Calculated properties

Pb3O4 (space group Pbam), -0.5% uniaxial strain along [100] by r2SCAN+rVV10 => mean atomic volume 16.4 Å³ per atom [measured: unstrained Pb3O4 (P42/mbc): volume 18.20 Å³/atom (293 K, diffraction)]
Bi2Ge3Te6 (space group R3m) by rVV10 => mean atomic volume 32.4 Å³ per atom [measured: volume 28.37 Å³/atom (diffraction)]
C10H4F2O2Te (space group Pnma) by r2SCAN+D3(BJ) => mean atomic volume 12.2 Å³ per atom
BSb2Sc4 (space group I4/mmm), under biaxial strain of -2% in the (100) plane by N12 => mean atomic volume 20.1 Å³ per atom
CuHfSi (space group P63/mmc) by PBEsol => mean atomic volume 15.1 Å³ per atom
Mo2S8TaW (space group Cm) by rev-vdW-DF2 => mean atomic volume 18.2 Å³ per atom
VCrCl4I2 (space group C2/m) by rVV10 (remark: not the ground state) => mean atomic volume 28.0 Å³ per atom
BSiTi3 (space group Cmcm) by HSEsol => mean atomic volume 13.7 Å³ per atom